Calculated properties

Compound & Space group & System & Theory & Remark & Result & measured \\
\hline
cubic Laves phase LaAl2 & Fd-3m & at 3 GPa & DFT-LDA & - & calculated band gap 0.00 eV & LaAl2 (Fd-3m) at ambient pressure: band gap = 0 eV (a metal, no gap) \\
In2Al3NP4 & Cm & -2% biaxial strain in the (010) plane & GGA-PBEsol & doubtful & mean electron effective mass 0.19 electron masses & - \\
OsSnSe & Pmn2_1 & - & vdW-DF-cx & - & elastic Debye temperature 339.2 K & - \\
KAu5 & P6/mmm & - & GGA-PBEsol & doubtful: it includes the strain energy of another functional's geometry & formation energy -0.17 eV per atom & - \\